[PBEsol] monoclinic BC₄CoN₄ in C2/c: volume = 12.8 Å³/atom
[r2SCAN] tetragonal CdSnTe₄Tl₂ in I4̄2m, temperature: 300, doping: 20: complexity factor with 10²⁰ electrons per cm³ at 300 K = 4.8, ratio of the best axis's peak power factor with electrons at 300 K to the worst axis's at that doping = 1.1, complexity factor with 10²⁰ holes per cm³ at 300 K = 0.9, ratio of the best axis's peak power factor with holes at 300 K to the worst axis's at that doping = 3.2
[PBE] ThUIr2Ge4 in Immm: formation energy = -0.61 eV/atom
[r2SCAN] orthorhombic GaNiPbY₅ in Fmmm (remark: the magnetic order is undecided): magnetic moment = 0.03 μB/atom
[r2SCAN+rVV10] tetragonal vanadium(III) oxyfluoride in P4₁2₁2: density = 4.40 g/cm³, cohesive energy = 5.87 eV/atom [observed: VOF (rutile, P42/mnm): density 4.41 g/cm³ (X-ray density, X-ray cell)]
[r2SCAN] monoclinic O₅Sb₂Tc in C2/m: magnetic moment = 0.00 μB/atom
[HSE06] rhombohedral sodium fluoride in R3m: theoretical least direct gap = 8.34 eV, density = 2.79 g/cm³, energy above competing phases = 13 meV/atom [observed: NaF (Fm-3m): band gap 11.5 eV (approximate); NaF (phase not stated): density 2790 kg/m³ (single crystal, cubic m3m)]
[r2SCAN] orthorhombic La4310 in Cmce: volume = 12.2 Å³/atom [observed: volume 12.16 Å³/atom (diffraction)]
[HSE06] cubic INbSe in F4̄3m: theoretical band gap = 1.01 eV
[r2SCAN] tetragonal Ag₃Ba₂NaS₄ in P4̄m2: density = 5.39 g/cm³, energy above competing phases = 67 meV/atom, cohesive energy = 3.74 eV/atom
[PBEsol+DMFT at 600 K with a fixed double counting] Co9Se8 in Fm-3m: magnetic ions' share of the states at the poorer edge of the gap by DMFT, taken as 0 if there is no gap or a wide band sets it = 0.0 %
[r2SCAN] orthorhombic CaCuSr in Pnma: theoretical band gap = 0.00 eV
[r2SCAN] monoclinic Ba₂CF₄O₂ in C2/m: volume = 19.2 Å³/atom
[DD-r2SCANH with spin-orbit coupling] monoclinic barium tetrafluoroborate in C2/m: excess of the least direct gap over the band gap by DD-r2SCANH = 0.02 eV
[r2SCAN+rVV10] orthorhombic CsO₆OsTe in Imma: magnetic moment = 0.00 μB/atom
[r2SCAN] rhombohedral Cu₂Ga₁₃Li₄ in R3m: volume = 18.4 Å³/atom
[PBEsol+DMFT at 600 K, paramagnetic] trigonal O₆Rh₂Y in P3̄1m, double counting: following, kelvin: 600: paramagnet's gap by DMFT = 0.0 eV, mass enhancement by DMFT = 1.6, electronic heat capacity coefficient γ by DMFT, per formula unit = 66.5 mJ/(mol K²), paramagnet's largest lasting local moment along one axis by DMFT = 0.6 μB, largest instantaneous local moment along one axis by DMFT = 1.51 μB
[PBE] rhombohedral BaS₈Ti₆ in R3̄, no spin: volume = 20.5 Å³/atom
[r2SCAN] GdNi2Si in Cmcm: bulk modulus = 130 GPa
[HSE06] RbSiON in Pca21: theoretical least direct gap = 5.37 eV
[r2SCAN+rVV10] K3Ag2Te2Cl in R-3m: density = 4.19 g/cm³, cohesive energy = 3.05 eV/atom
[HSE06] rhombohedral O₆Pb₂TeZn in R3: volume = 13.1 Å³/atom
[PBE] Ag2BaSiTe4 in I222: density = 5.60 g/cm³, cohesive energy = 3.18 eV/atom, states at Fermi level = 0.02 per eV per atom
[r2SCAN] orthorhombic AgO₅PTc in Pna2₁: formation energy = -1.67 eV/atom
[r2SCAN+rVV10] tetragonal CrF₄Sr in I4/mcm (remark: the magnetic order is undecided): largest atomic moment = 3.03 μB, magnetisation = 0.54 T, lead of parallel spins over the best other order = 0.0 meV per magnetic atom
[r2SCAN] orthorhombic Fe₃Si₃TiZr₂ in Ima2: magnetic moment = 0.00 μB/atom
[r2SCAN] CsLi3Hg2S4 in I-4m2: formation energy = -1.00 eV/atom
[HSE06] tetragonal AlCaFSi in P4/nmm: theoretical band gap = 0.12 eV
[PBEsol] tetragonal BiNa₂PbTl₄ in I4/mmm: density = 9.57 g/cm³, states at Fermi level = 0.42 per eV per atom
[r2SCAN] monoclinic CuFeKSe₂ in P2₁/c: theoretical least direct gap = 0.34 eV
[r2SCAN+U+rVV10] ZnFeInO4 in P3m1: gain of a spin spiral over the lowest collinear order = 14.7 meV per magnetic atom, twist of the spin spiral = 728 ° per nm, period of the spin spiral = 5 Å, angle from collinear of the spiral's nearest spins that turn = 60 °
[HSE06+D3] orthorhombic boron oxyfluoride in Pmn2₁: theoretical least direct gap = 11.18 eV, density = 2.80 g/cm³